Calculations on CaSrGe [No. 62] with GGA-PBE yield a volume of 31 Å³/atom. As measured, CaSrGe (Pnma) has a volume of 30.77 Å³/atom (diffraction).

Calculations on rock-salt YSe [No. 225] with GGA-PBEsol yield a volume of 23 Å³/atom. Experimentally, it has a volume of 23.19 Å³/atom (diffraction).

Calculations on Sn₃Si [No. 115] with PET-OMat-S (machine-learned potential) yield a volume of 32 Å³/atom.

With PET-OMat-S (machine-learned potential), we obtain for Pt2Sn3 [P63/mmc] a volume of 22 Å³/atom. When Pt2Sn3 (P63/mmc) is measured, the volume is 21.08 Å³/atom (diffraction).

Calculations on BiSbS₃ [No. 8] with r2SCAN+D3(BJ) yield a volume of 26 Å³/atom.

Calculations on Ga₂AsN [No. 115] with GGA-PBEsol yield a volume of 16 Å³/atom.

Calculations on β-Co with GGA-PBEsol yield a volume of 11 Å³/atom. Experimentally, it has a volume of 11.17 Å³/atom (diffraction).

Calculations on AlGaN₂ [No. 8] with GGA-PBEsol yield a volume of 11 Å³/atom.